{"formula": "Ge3Si3N8", "sg": "R3", "case": "+0.5% uniaxial strain along [0001]", "xc": "HSE06@PBE", "computed energy band gap [eV]": 4.28}
{"formula": "TiSi2O6", "sg": "C2", "xc": "PBEsol", "computed energy band gap [eV]": 4.27}
{"formula": "Ag6ZnSn", "sg": "Pmm2", "case": "+2.4% biaxial strain in the (100) plane, other dimensions held", "xc": "AM05", "computed energy band gap [eV]": 0.00}
{"formula": "chalcopyrite magnesium silicon nitride", "case": "-2.4% biaxial strain in the (001) plane", "observed": "unstrained MgSiN2 (Pna21): band gap 5.6 eV (X-ray emission and absorption)", "xc": "HSE06@PBE", "computed energy band gap [eV]": 4.75}
{"formula": "ordered Ga₀.₈₇₅In₀.₁₂₅P", "sg": "P3m1", "xc": "HSE06@PBE", "computed energy band gap [eV]": 1.70}
{"formula": "ordered BaZr₀.₅Ti₀.₅O₃", "sg": "P4/mmm", "observed": "BaZr0.5Ti0.5O3 (alloy, Pm-3m): band gap 3.3 eV (diffuse reflectance)", "xc": "HSE03", "computed energy band gap [eV]": 3.04}
{"formula": "ZrPtSi", "sg": "F-43m", "case": "-0.5% biaxial strain in the (001) plane", "xc": "HSE03", "computed energy band gap [eV]": 1.55}
{"formula": "BiSb₃S₆", "case": "sheet", "xc": "LDA", "computed energy band gap [eV]": 0.62}